Compound & Symmetry & Theory & Remark & Result & expt. \\
\hline
B1 lithium hydride & - & DFT (r2SCAN) & - & V/N 8.1 Å3/atom & volume = 8.16 Å³/atom (diffraction) \\
TlCoO$_2$ & No. 166 & r2SCAN+U & - & net spin moment 0.00 μB/atom & - \\
ZrICl4 & C2/c & hybrid DFT (HSE06) & - & computed band gap 0.23 eV & - \\
half-Heusler TiRhSb & - & r2SCAN+rVV10 & without LO-TO splitting & highest-frequency Γ mode without LO–TO splitting 235 cm^-1 & - \\
Pb4TeBr6 & Imm2 & r2SCAN+rVV10 & - & formation enthalpy -0.92 eV/atom & - \\
BaB2O3F2 & C2 & DFT (r2SCAN) & - & formation enthalpy -3.15 eV/atom & - \\
LiGe$_2$N$_3$ & No. 36 & hybrid DFT (HSE06) & - & V/N 11.0 Å3/atom & - \\
Rb2CrSe2 & Immm & r2SCAN+rVV10 & - & electron effective mass for density of states calculations 0.79 m₀; minimum directional electron effective mass 0.51 m₀; electron effective mass in the heaviest direction 1.15 m₀; energy separation to the next conduction band at the CBM 0.87 eV; DOS effective mass m$_d$* for holes 8.88 m₀; effective hole mass m$_h$* along the direction of smallest mass 0.93 m₀ & - \\
double perovskite barium zinc tungstate & - & DD-r2SCANH with spin-orbit coupling & - & computed band gap 5.30 eV & - \\
AgBiCdSe3 & P3m1 & r2SCAN+rVV10 & without LO-TO splitting & highest-frequency Γ mode without LO–TO splitting 174 cm^-1 & - \\
Th$_2$SnH$_4$ & No. 140 & r2SCAN, harmonic & - & upper bound over lower bound of the lowest forbidden phonon frequency range (DFT-r2SCAN, 1 if there is none) 3.64; highest r2SCAN phonon frequency 1261 cm^-1; frequency of the lowest-lying optic mode at the Brillouin-zone centre (r²SCAN, imaginary taken as negative) 25 cm^-1; r2SCAN Sn-projected mean phonon frequency ⟨ω⟩ 115 cm^-1; one-dimensional root-mean-square displacement of tin at 298 K from r2SCAN 0.083 angstrom; one-dimensional root-mean-square displacement of tin at 0 K from r2SCAN 0.0371 angstrom & - \\
Na$_2$ThSb$_2$ & No. 164 & DFT (r2SCAN) & - & ε$_s$ 20.7 & - \\
CuRhO$_2$ & No. 166 & DFT (LDA) & - & V/N 11.2 Å3/atom & volume = 11.71 Å³/atom (diffraction) \\
AlGeF5 & P21 & DFT (r2SCAN) & - & formation enthalpy -3.07 eV/atom & - \\
Tl$_2$PbSe$_2$ & No. 164 & hybrid DFT (HSE06) & - & computed smallest valence-to-conduction band separation at the same k-point 0.60 eV & - \\
SrPdAsP & Amm2 & r2SCAN+rVV10 & - & V/N 22.7 Å3/atom & - \\
HgV$_2$O$_6$ (mercury(II) metavanadate) & No. 2 & r2SCAN, of the electrons alone, at long wavelengths & - & birefringence magnitude 0.411; optical index n 2.223 & - \\
AgBiSe$_2$ (silver bismuth selenide) & No. 43 & r2SCAN+D4 & - & net spin moment 0.00 μB/atom & - \\
LiBH$_4$ (lithium borohydride) & No. 9 & a learned potential, harmonic, on a structure that the potential relaxed and DFT didn't & - & MLIP-predicted lowest ω$_{opt}$(Γ) (< 0 if imaginary) 112 cm^-1; maximum phonon frequency at Γ from a machine-learned interatomic potential (no NAC) 2484 cm^-1; MLIP-predicted frequency of the softest cell-doubling mode (negative for an unstable mode) 72 cm^-1; imaginary soft-mode frequency from an ML potential (most negative value, 0 if none) 0 cm^-1; maximum phonon frequency (machine-learning potential) 2504 cm^-1; first moment of the normalised phonon DOS from a machine-learned potential 1023 cm^-1 & - \\
Sb$_2$O$_3$ (antimony trioxide) & No. 12 & r2SCAN+rVV10 & - & V/N 17.4 Å3/atom & Sb2O3 (Fd-3m): volume = 17.10 Å³/atom (diffraction) \\
GaZr$_2$AsTe$_2$ & No. 115 & DFT (r2SCAN) & - & formation enthalpy -0.97 eV/atom & - \\
Li$_{16}$In$_2$S$_7$ & No. 139 & DFT (r2SCAN) & - & net spin moment 0.00 μB/atom & - \\
CaTiN$_2$ & No. 194 & r2SCAN+rVV10 & - & net spin moment 0.00 μB/atom & - \\
Cu2ZnGa & P-3m1 & DFT-PBEsol & - & mean linear thermal expansion coefficient at 300 K (full QHA, PBEsol) 17.9 10⁻⁶/K; fraction of the positive contribution to thermal expansion canceled by modes with negative Grüneisen parameters at 300 K (PBEsol) 4 % & - \\
Na$_3$(SeO$_3$)F & No. 160 & DFT (r2SCAN) & - & net spin moment 0.00 μB/atom & - \\
K$_3$BAs$_2$ & No. 15 & r2SCAN+rVV10 & - & formation enthalpy -0.47 eV/atom & - \\
Ni$_2$UO$_6$ & No. 12 & r2SCAN+U & - & net spin moment 0.22 μB/atom & - \\
TlGe$_2$IBr$_4$ & No. 140 & r2SCAN+rVV10 & - & formation enthalpy -0.60 eV/atom & - \\
Ba$_2$SrHg$_2$ & No. 127 & r2SCAN+rVV10 & - & formation enthalpy -0.46 eV/atom & - \\
BiCdO2I & P21/m & G0W0 with spin-orbit coupling & - & computed band gap 3.30 eV & BiCdO2I (alloy, I4/mmm): band gap = 2.52 eV (nanostructure, optical absorption edge) \\
BaZnSb$_2$ & No. 139 & r2SCAN+rVV10 & - & solar absorptivity of a planar surface 54 %; localised surface plasmon Q factor (−ε$_1$/ε$_2$) for 300 nm light 0.13 & - \\
YPO$_4$ (yttrium phosphate) & No. 121 & DFT (r2SCAN) & the crystal is unstable & exothermicity of the reaction with ice 0.18 eV per molecule & - \\